DFT results

At the r2SCAN level, CoMnZrGe (No. 216) (+3% equibiaxial strain in (001), other strain components zero) shows a wavenumber of the lowest-lying optical phonon at the Brillouin zone centre (negative if imaginary) of 166.0 1/cm.
According to AM05, W3TaSi8 (No. 47) has a formation enthalpy of -0.52 eV/atom.
According to DD-r2SCANH, CuCNSe (No. 160) (in the CuCNS lattice) has a computed band gap Eg of 3.18 eV.
At the PBEsol level, Li3Rb5O4 (No. 215) (remark: doubtful: the cell and its end members may not have kept one structure) shows a ΔE_mix vs. Fm-3m Li2O and Fm-3m Rb2O of 396.1 meV per atom.
According to HSE06, fcc gold (under biaxial strain of -1.5% in the (111) plane) has a volume per atom of 17.4 Å^3/atom. When unstrained Au (Fm-3m) is measured, the volume is 16.96 Å³/atom (diffraction).
According to r2SCAN+SOC, Pt5IrNb2 (No. 139) (under uniaxial strain of -3% in the [100] direction, other dimensions fixed) has a density of states N(E) averaged over approximately EF ± 0.2 eV of 0.865 states/eV per atom, a strain energy per atom of 21.88 meV per atom and a uniaxial tensile stress (negative in compression) of -15.98 GPa.
According to HSE06, Cu5Au3 (No. 65) has a volume per atom of 14.2 Å^3/atom.
At the evGW0@r2SCAN level, HfSn2SiO6 (No. 146) (under biaxial strain of -3% in the (0001) plane) shows a computed smallest direct gap of 4.808 eV.